Cd1 Mg2 O4 Zn1 (P4̄m2, #115), under uniaxial strain of -0.5% in the [001] direction by GGA-PBEsol → lowest optical phonon at the zone centre (negative if imaginary) 76.77 cm⁻¹, mean electronic relative permittivity 4.191, long-wavelength refractive index (mean over directions) 2.047
cubic Heusler Mn₃Ga by GGA-PBEsol → density of states within about 0.2 eV of the Fermi level 1.108 states/eV per atom, mean Fermi velocity 1.511 10⁵ m/s, largest spin moment on one atom 2.549 μB [expt.: Mn3Ga (I4/mmm): ordered moment 2 μB (powder, for Mn, neutron diffraction)]
HgZnCd2Te4 (Pmm2) by PET-OMAD-S (machine-learned potential) → bulk modulus 42 GPa
β-ZrSi (Cmcm, #63), under uniaxial strain of -1.2% in the [010] direction by PET-OMat-S (machine-learned potential) → energy relative to the unstrained cell 2.406 meV/atom, uniaxial stress, positive in tension -3.655 GPa